At the PBE level, EuGe2-type calcium disilicide(11-20) surface (5.8 Å slab) shows a work function of 4.01 eV.
At the PBE level, orthorhombic GeSi5(1 0 0) surface (Imm2) (H-terminated 3.9 Å slab) (remark: doubtful: it includes the strain energy of another functional's geometry) shows a surface energy relative to the bulk and H2 molecules of 0.120 J/m².
At the PBEsol level, Ge_Ga (site 1 of 2) in monoclinic ordered Ga0.4Al0.6Sb (Cm) (1 in every 6 substituted) shows a calculated gap between filled and empty levels of 0.000 eV.
According to MACE-MPA-0 (machine-learned potential), orthorhombic Ta2NbMoCo12 (Imm2) has a bulk modulus of 233 GPa.
At the PBEsol level, Pt substituting for Cu in Co2NiCu (Pmm2) (25% Pt) shows a lattice constant a of 2.482 Å, a lattice constant b of 4.083 Å, a lattice constant c of 4.306 Å, a mean distance from the doped site to its 12 nearest neighbours of 2.521 Å and a change in volume per atom of 2.664 %.
According to PET-MAD-S 1.6 (machine-learned potential), orthorhombic ordered K0.5Rb0.5SrCl3 (Cmmm) has an elastic Debye temperature of 207.8 K.
At the rSCAN level, orthorhombic NaAlSi (Cmme) (at a (110) biaxial strain of -1%) shows a density of states within about 0.4 eV of the Fermi level of 0.105 states/eV per atom.
At the r²SCAN level, rhombohedral ordered ScAl1.5Ga0.5 (R-3m) shows a formation energy of -0.57 eV/atom.
At the HSEsol level, rhombohedral ordered Hg0.5Zn0.5Te(11-20) surface (R3m) (4.4 Å slab) shows a calculated band gap of 2.40 eV.
According to GFN1-xTB (tight binding), trigonal ordered Si0.5Ge0.375Sn0.125 (P3m1) has a volume of 24.0 Å³/atom.
At the LDA level, a neutral Ti vacancy (site 2 of 2) in HfTi3N4 (R-3m) (32-atom cell) shows a density of states within about 0.4 eV of the Fermi level of 0.382 states/eV per atom.
According to PBE, Heusler Co2MnGa (Fm-3m) has a formation energy of -0.20 eV/atom. In experiments on it, the formation enthalpy is -120 kJ/mol (powder, 298 K, high-temperature direct synthesis calorimetry).